Simulation summary

With HSEsol, we obtain for SrAu4Sb4 (strontium gold antimonide) [#87] a calculated bandgap energy of 0.0 eV. Calculations on Ca2LuNi7P3 (calcium lutetium nickel phosphide) [#119] with HSE yield a calculated bandgap energy of 0.0 eV. With GGA-PBEsol, we obtain for Fe5B2Si [I4/mcm] an atomic volume of 9 A^3/atom. Calculations on MnCo3Ga2 [P-3m1] with r²SCAN yield a total magnetic moment per atom of 0.8 μB/atom. Calculations on MoP (molybdenum phosphide) [#194] (+2% isotropic strain within the (0001) plane) with GGA-PBEsol yield a calculated bandgap energy of 0.0 eV. In the lab, unstrained MoP (P-6m2) shows a band gap of 0 eV (a metal, no gap). With r²SCAN, we obtain for RaP2O6 [#162] (keeping the RaAs2O6 lattice) a bulk elastic modulus of 72 GPa. With HSE12, we obtain for PbSnS2 (lead tin sulfide) [#2] a calculated min. direct gap of 1.665 eV. With r²SCAN, we obtain for Mo3Rh [Pm-3n] an atomic volume of 15 A^3/atom. Calculations on TiTeSe2 [Pm] (+3.6% uniaxial strain along [100]) with LDA (remark: doubtful: the average over energy may be far from the value at the Fermi level itself, and can even change the other way) yield a density of states within about 0.2 eV of the Fermi energy of 0.231 states/eV per atom. With rVV10, we obtain for C5FeO5 [#15] (at 1 GPa) (remark: doubtful: two programs disagree under rVV10) an electron band mass of 4.45 m_e. With GGA-PBEsol, we obtain for HgPb4SSe4 [R3m] an atomic volume of 35 A^3/atom. With TM, we obtain for CuAlO2 (copper aluminum oxide) [#33] a calculated bandgap energy of 0.2 eV.